Simulation summary

PBE run on Ta2BS2 (P-3m1) finished: average volume per atom = 18.4 Å3/atom
r2SCAN+rVV10 run on AlCl6Cs3 (Fm-3m) finished: average volume per atom = 33.3 Å3/atom
PBE0 run on CdMg5O12Te2 (P1) finished: average volume per atom = 11.4 Å3/atom
r2SCAN run on Li2ReRh3Ru2 (P3m1) finished: average volume per atom = 13.7 Å3/atom
r2SCAN run on CsF2Tl (R-3m) finished: average volume per atom = 24.2 Å3/atom
r2SCAN run on HoNiSb (F-43m) finished: average volume per atom = 20.7 Å3/atom; vs measured: volume = 20.46 Å³/atom (diffraction)
r2SCAN run on C6Cs4K2Pd3 (P31m) finished: average volume per atom = 27.8 Å3/atom
r2SCAN run on ScTcB2 (I41md) finished: average volume per atom = 10.9 Å3/atom
HSE06 run on Ba2BeF6 (Fm-3m) finished: average volume per atom = 13.9 Å3/atom
r2SCAN run on LiO6SbTi2 (R3) finished: average volume per atom = 11.5 Å3/atom
r2SCAN+rVV10 run on Tl3SeCl (Cmcm) finished: average volume per atom = 32.3 Å3/atom
r2SCAN run on AgAl3La (I4mm) finished: average volume per atom = 21.1 Å3/atom
r2SCAN+rVV10 run on BMg2N3Zn (R3m) finished: average volume per atom = 12.0 Å3/atom
r2SCAN run on GaN4SbZn2 (I-4) finished: average volume per atom = 12.5 Å3/atom
r2SCAN run on CaAlSn (P3m1) finished: average volume per atom = 26.6 Å3/atom
r2SCAN run on KO6Te2Y (P2_1/c) finished: average volume per atom = 17.2 Å3/atom; vs measured: KO6Te2Y (Pnma): volume = 17.39 Å³/atom (298 K, diffraction)
r2SCAN run on CsCl-type LuMg finished: average volume per atom = 25.7 Å3/atom; vs measured: volume = 25.89 Å³/atom (diffraction)
r2SCAN run on LiO9ReV2 (P-3m1) finished: average volume per atom = 16.0 Å3/atom
r2SCAN run on OsV2W (Fm-3m) finished: average volume per atom = 13.9 Å3/atom
r2SCAN+rVV10 run on Ba2Ge2Mg (P4/mbm) finished: average volume per atom = 30.6 Å3/atom
r2SCAN run on As3La4Te (Pm-3m) finished: average volume per atom = 30.8 Å3/atom
r2SCAN+rVV10 run on Cl6CoCs3 (Fm-3m) finished: average volume per atom = 31.5 Å3/atom
r2SCAN run on Ag2AlBS4 (Pc) finished: average volume per atom = 18.7 Å3/atom
r2SCAN run on Rb2CdO2 (Pbcn) finished: average volume per atom = 21.2 Å3/atom